First-principles data

- Co3Cu (P4/mmm): PBEsol average volume per atom 10.6 A^3/atom
- Mg4GeSiO8 (P3m1), +0.75% biaxial strain in the (10-10) plane: PBEsol average volume per atom 10.8 A^3/atom
- AgBS2 (I-42d): PBE average volume per atom 16.3 A^3/atom
- FeHf2LiO6 (R3, rhombohedral): PET-OMat-S (machine-learned potential) average volume per atom 11.6 A^3/atom
- ordered Zn0.5Hg0.5Se0.5Te0.5 (Pmm2, orthorhombic): PBE average volume per atom 30.0 A^3/atom
- HfO5W (Pmn21, orthorhombic): PET-OMAD-S (machine-learned potential) average volume per atom 14.1 A^3/atom
- PdCo3 (Pm-3m): EAM (force field) average volume per atom 12.3 A^3/atom
- ordered Ge0.25Si0.75 (P3m1, trigonal): PBEsol average volume per atom 20.7 A^3/atom
- ordered MoHf0.5Ti0.5O4 (Immm, orthorhombic): PBEsol average volume per atom 11.3 A^3/atom
- HfO6TaZr (P-3m1, trigonal), P-3m1-type order, 33% pairs of dissimilar atoms: MACE-MPA-0 (machine-learned potential) average volume per atom 10.9 A^3/atom
- MoNbS2Se2 (P-6m2, hexagonal): PBE+D3(BJ) average volume per atom 19.1 A^3/atom
- Bi2CaMn (P4/nmm, tetragonal), (110) biaxial strain, ε = -3%: PET-OMat-S (machine-learned potential) average volume per atom 26.8 A^3/atom; vs experiment: unstrained Bi2CaMn (P4/nmm): volume 28.05 Å³/atom (diffraction)
- karrooite (magnesium dititanate) (Cmcm, orthorhombic), (100) biaxial strain, ε = +1%: GFN1-xTB (tight binding) average volume per atom 10.1 A^3/atom; vs experiment: unstrained MgTi2O5 (Cmcm): volume 11.37 Å³/atom (diffraction)
- NaSn2As2 (R-3m), -1.5% biaxial strain in the (0001) plane: r²SCAN average volume per atom 25.3 A^3/atom; vs experiment: unstrained NaSn2As2 (R-3m): volume 25.55 Å³/atom (diffraction)
- β-stannous telluride, (0001) biaxial strain, ε = +2.25%: r²SCAN average volume per atom 33.0 A^3/atom; vs experiment: unstrained SnTe (Fm-3m): volume 31.45 Å³/atom (diffraction)
- fluorite-type In2Pt: revPBE average volume per atom 22.9 A^3/atom; vs experiment: volume 21.48 Å³/atom (diffraction)
- AgPbN (P63mc): PET-OMat-S (machine-learned potential) average volume per atom 18.5 A^3/atom
- Sn3GeO4 (Cm): LDA average volume per atom 15.8 A^3/atom
- tungsten mononitride (WN) (P63/mmc, hexagonal), (0001) biaxial strain, ε = +3%: PBE average volume per atom 10.7 A^3/atom; vs experiment: unstrained WN (P-6m2): volume 10.23 Å³/atom (diffraction)
- Y3GaP4 (P3m1), at 8 GPa: PBE average volume per atom 24.0 A^3/atom
- w-BN (P63mc), +1.5% biaxial strain in the (0001) plane: PET-OMAD-S (machine-learned potential) average volume per atom 6.0 A^3/atom; vs experiment: unstrained BN (F-43m): volume 5.91 Å³/atom (diffraction)
- magnesium monoxide (MgO), pressure: 6 GPa: r²SCAN average volume per atom 8.9 A^3/atom; vs experiment: MgO (Fm-3m) at ambient pressure: volume 9.35 Å³/atom (300 K, diffraction)
- ordered In0.75Sc0.25N (P-43m, cubic): SevenNet-l3i5 (machine-learned potential) average volume per atom 15.7 A^3/atom
- Cs2MnTe2 (Ibam, orthorhombic), -4.5% [010] uniaxial strain: r²SCAN average volume per atom 43.8 A^3/atom; vs experiment: unstrained Cs2MnTe2 (Ibam): volume 43.20 Å³/atom (diffraction)
- Si11Sn (Cm, monoclinic), (001) biaxial strain, ε = +3%: PBEsol average volume per atom 21.8 A^3/atom
- Mg3Mn (Pm-3m, cubic): PET-OMat-S (machine-learned potential) average volume per atom 19.8 A^3/atom
- Ba2BiTaS6 (R-3): PET-OMat-S (machine-learned potential) average volume per atom 26.7 A^3/atom
- SnGeS4 (P2/m): PBE+D3(BJ) average volume per atom 20.9 A^3/atom
- indium mononitride (InN), (10-10) biaxial strain, ε = -3%: GFN1-xTB (tight binding) average volume per atom 16.9 A^3/atom; vs experiment: unstrained InN (P63mc): volume 15.39 Å³/atom (diffraction)
- fluorite-type cobalt disilicide (Fm-3m, cubic): PW91 average volume per atom 12.9 A^3/atom; vs experiment: volume 12.87 Å³/atom (diffraction)
- Fe (Fm-3m): PBE (remark: doubtful) average volume per atom 10.2 A^3/atom; vs experiment: volume 11.58 Å³/atom (diffraction)
- ordered Si0.5Sn0.5 (Imm2, orthorhombic): LDA average volume per atom 25.7 A^3/atom